DFT results

Within HSE06 hybrid DFT, Cd3ZnSe4 [P-43m] is found to have a complexity factor of the holes in HSE06 of 1.9, a hole mass in HSE06, in the lightest direction of 0.76 mₑ, a hole mass in HSE06, in the heaviest direction of 0.76 mₑ, a least vertical distance from the holes' band to the next, near its edge, in HSE06 of 0.00 eV, an assured complexity factor of the holes in HSE06 of 1.9 and an assured density-of-states mass of the holes in HSE06 of 1.16 mₑ.

Within r2SCAN meta-GGA, a (1 0 1) slab of magnesium indium gallium telluride (MgInGaTe4) [No. 82] (remark: may be polar) is found to have a surface energy of 0.4 J/m2.

Zn8Cu15TlGe8S32 [No. 81] (carriers: holes) was studied in HSE06 hybrid DFT, where its hole mass in HSE06, in the lightest direction equals 2.38 mₑ, its hole mass in HSE06, in the heaviest direction equals 4.62 mₑ, its assured density-of-states mass of the holes in HSE06 equals 3.13 mₑ, its complexity factor of the holes in HSE06 equals 1.2, its assured complexity factor of the holes in HSE06 equals 0.8 and its least vertical distance from the holes' band to the next, near its edge, in HSE06 equals 0.59 eV.

Within r2SCAN+rVV10, NiAsS3 [No. 12] is found to have a formation energy of -0.2 eV/atom.

a (11-20)-oriented ordered Mg0.2Zn0.8Te surface [No. 156] was studied in r2SCAN meta-GGA, where its ionization energy equals 5.6 eV.

radium titanium oxide (RaTi2O5) [No. 62] was studied in HSE06 hybrid DFT, where its volume equals 15 Å³/atom.

Within r2SCAN+rVV10, AuMo7Se16 [P1] is found to have a density of 6.96 g/cm³, an energy above competing phases of 132 meV/atom and a cohesive energy of 4.25 eV/atom.

FeRh6B3 [Cm] was studied in r2SCAN meta-GGA, where its largest atomic moment equals 3.08 μB, its magnetisation equals 0.50 T, its size of the spin polarisation at Fermi level equals 28 % and its lead of parallel spins over the best other order equals 37 meV per magnetic atom. When FeRh6B3 (alloy, P63mc) is measured, the saturation moment per atom is 0.36 μB (magnetisation measurement).

magnesium bromide (MgBr2) [No. 164] was studied in HSE06 hybrid DFT, where its calculated least direct gap equals 5.58 eV. Experiment gives MgBr2 (P-3m1) a band gap of 8.2 eV.

lanthanum magnesium silicide (La6MgSi2) [No. 189] was studied in r2SCAN meta-GGA, where its density equals 5.46 g/cm³, its energy above competing phases equals 64 meV/atom, its cohesive energy equals 4.22 eV/atom and its states at Fermi level equals 0.68 per eV per atom.

a (0 0 1)-oriented CuZrGeAs surface [No. 129] was studied in the study of adsorption in HSE06+D4 (starting from r2SCAN's structures), where its adsorption energy of OH by HSE06+D4 equals -0.289 eV.

Within RPBE, a (0001)-oriented mitrofanovite Pt3Te4 surface is found to have an adsorption energy of CO by RPBE of -0.01 eV, an adsorption energy of COOH by RPBE of 0.63 eV and an adsorption energy of CO less that of COOH by RPBE of -0.64 eV.

Within r2SCAN meta-GGA, chromium niobate (CrNbO4) [No. 109] is found to have a shear modulus of 107 GPa and a Young's modulus of 278 GPa. When CrNbO4 (alloy, P42/mnm) is measured, the shear modulus is 100 GPa and the Young's modulus is 253 GPa.

ordered RhIn0.2Al0.8 [No. 123] was studied in r2SCAN meta-GGA, where its mean energy of a set of vacancies equals 1.07 eV.

Interstitial Cl in Pt9Zn2Sb [P4/mmm] was studied in r2SCAN meta-GGA, where its volume that one added Cl atom takes up equals 27.7 Å³ and its change of the cell's net moment with one Cl atom added equals 0.00 μB.

AuCu15Si8Se16S8 [No. 1] was studied in r2SCANh, where its volume equals 20 Å³/atom.

The (112) surface of Pd6PtIn [C2/m] was studied in r2SCAN meta-GGA, where its surface energy equals 1.5 J/m2.

A (1 1 0) slab of magnesium telluride (MgTe) [No. 216] was studied in r2SCAN meta-GGA, where its adsorption energy of whole H2 in r2SCAN equals -0.10 eV.

the Au-Sn compound Au8Sn3 [No. 167] was studied in r2SCAN meta-GGA, where its formation energy equals 0.0 eV/atom.

Within DFT (PBEsol), the V-Ni-Ir compound VNi2Ir [No. 123] is found to have a bulk modulus of 276 GPa.

lithium carbide (Li2C2) [No. 71] was studied in r2SCAN+rVV10, where its formation energy equals -0.1 eV/atom. When Li2C2 (Immm) is measured, the formation enthalpy is -59.4 kJ/mol (give or take 0.022, at 298 K, from the heat of hydrolysis).

Within revTPSS, the Sr-La-Ga compound SrLaGa4 [No. 191] is found to have a formation energy of -0.6 eV/atom.

Within r2SCAN meta-GGA, a (1 5 1) slab of barium gallium nitride (Ba2GaN) [No. 63] is found to have a surface energy of 0.2 J/m2.

Within r2SCAN, against HSE06's band edges, Rh at the Bi position in barium erbium bismuth oxide (Ba2ErBiO6) [No. 12] (remark: 4f levels left out) is found to have a defect's donor level, below the conduction-band bottom of 2.02 eV, a defect's acceptor level, above the valence-band top of 2.22 eV and a defect's deepest level, from the nearer band edge of 1.65 eV.

Within r2SCAN meta-GGA, the Gd-Au-Ga compound GdAuGa2 [No. 63] is found to have a net magnetic moment of 1.8 μB/atom.

Within r2SCAN meta-GGA, TbNb2Al4 [I4/mmm] is found to have a volume of 19 Å³/atom.

Within r2SCAN+rVV10, the Cr-Rh compound Cr2Rh3 [No. 139] is found to have a net magnetic moment of 0.0 μB/atom.

Within r2SCAN meta-GGA, lanthanum nickel phosphide (LaNiP) [No. 194] is found to have a formation energy of -1.3 eV/atom.

Within r2SCAN+rVV10, orthorhombic dicalcium silicide is found to have a density of 2.20 g/cm³, an energy above competing phases of -44 meV/atom and a cohesive energy of 3.64 eV/atom. Experimentally, it has a density of 2.12 g/cm³ (X-ray density).

Within a hydrogen-like model (on r2SCAN+rVV10's band mass), Pb at the In position in bismuth indium sulfide (BiIn3S4) [No. 9] (remark: a hydrogen-like estimate) is found to have a defect's donor level by HSE06, below the conduction-band bottom of 0.01 eV and a defect's deepest level by HSE06, from the nearer band edge of 0.01 eV.

The (104) surface of Ta4BeB3 [Amm2] was studied in r2SCAN meta-GGA, where its surface energy equals 3.6 J/m2.

Within r2SCAN+rVV10, barium cobalt oxide (BaCoO2) [No. 152] is found to have a shear modulus of 31 GPa and a Young's modulus of 83 GPa.